First-principles data

O6PbSrZr2 (space group P4/mmm, no. 123) by PBE => formation energy -2.85 eV atom⁻¹
NbWS2Te2 (space group P-6m2) by PBE+D3(BJ) => mean atomic volume 21.0 Å3/atom
Co4GeSi (space group Pmn21, no. 31) by SevenNet-0 (machine-learned potential) => mean atomic volume 11.2 Å3/atom
Ag2Cu3NiSn2 (space group R3m, no. 160), P = 3 GPa by PBE => a 4.432 Å, cell length c 22.08 Å, crystallographic density Dx 9.317 g/cm³, mean NN distance 2.632 Å
Ge2Si3 (space group R3m, no. 160) by r2SCAN => mean atomic volume 21.1 Å3/atom
AsIn, under biaxial strain of +2.4% in the (111) plane, other dimensions fixed by CHGNet 0.3.0 (machine-learned potential) => lowest ω_opt(Γ) (< 0 if imaginary) 116.0 cm-1
SrCuSb (space group P63/mmc) by MACE-MPA-0 (machine-learned potential) => formation energy -0.71 eV atom⁻¹
CdS (space group F-43m, no. 216), cell parameters taken from CdSe by PBEsol => calculated direct gap Eg,dir 0.708 eV; vs expt.: unstrained CdS (sphalerite, F-43m): band gap 2.42 eV (298 K)
PtNi3Ge2Si2 (space group Pm) by PBE => a 5.423 Å, b 3.472 Å, cell length c 5.860 Å, crystallographic density Dx 8.618 g/cm³, mean NN distance 2.352 Å, β (conventional cell) 90.40 degrees
double perovskite Ba2CoMoO6 by LDA => net magnetization 0.30 μ_B/atom
Hg2S7SeZn6 (space group P3m1, no. 156) by Stillinger-Weber (force field) => mean atomic volume 21.5 Å3/atom
antiperovskite CFe3Ga, NM calculation by PBE => a 3.736 Å, crystallographic density Dx 7.935 g/cm³, mean NN distance 2.023 Å
HfO6Pb2Zr (space group R3m, no. 160) by PBEsol => calculated direct gap Eg,dir 2.970 eV
BaCaO6Zr2 (space group P4/mmm, no. 123), cell parameters taken from SrCaZr2O6 by LAK (remark: doubtful) => hole effective mass mh* harmonically averaged over directions 1.330 m_0
beta-NaFeO2-type GeN2Zn, ε_biax = -2% in the (001) plane by PBE => calculated band-gap energy 1.74 eV; vs expt.: unstrained GeN2Zn (Pna21): band gap 3.4 eV (photoluminescence)
HgPbS2 (space group P3m1, no. 156) by PBE => formation energy -0.25 eV atom⁻¹
TiSiC2 (space group P3m1), +4.5% uniaxial strain along [1-100] by HSEsol => calculated band-gap energy 1.64 eV
Al2LaLuO6 (space group I-42m, no. 121), ε_biax = +1% in the (001) plane by PBEsol => me* 0.74 m_0
Pd, P = 5 GPa by PBEsol => a 3.844 Å, crystallographic density Dx 12.45 g/cm³, mean NN distance 2.718 Å, minimum distance from Pd to its nearest neighbors 2.718 Å, largest Pd–ligand distance in the first coordination shell 2.718 Å, relative volume change -2.276 %; vs expt.: Pd (Fm-3m) at ambient pressure: a = 3.891 Å, density 12 g/cm³ (at STP)
HfO4W (space group Cmmm, no. 65) by PBE => near-Fermi-level density of states (DOS, window half-width ≈ 0.2 eV) 0.762 states/eV per atom
2H-SiC (space group P63mc), +1% biaxial strain in the (11-20) plane by MEAM (force field) (remark: without LO-TO splitting) => maximum zone-center phonon frequency (no LO-TO splitting) 1221 cm-1; vs expt.: unstrained SiC (3-layer polytype, F-43m): highest zone-centre phonon 795 cm⁻¹ (Raman)
PtSe4Ti (space group P2/m, no. 10), P = 8 GPa by PBE+D3(BJ) (remark: doubtful) => near-Fermi-level density of states (DOS, window half-width ≈ 0.2 eV) 0.276 states/eV per atom
AgAu2Sn (space group F-43m, no. 216) by PET-OMAD-S (machine-learned potential) => elastic stiffness coefficient c11 96.07 GPa, elastic stiffness coefficient c12 114.9 GPa, elastic stiffness coefficient c44 24.10 GPa
Au7Cu (space group C2/m, no. 12), under biaxial strain of +3% in the (100) plane, other dimensions fixed by PBEsol (remark: doubtful) => E_strained − E_unstrained 29.84 meV per atom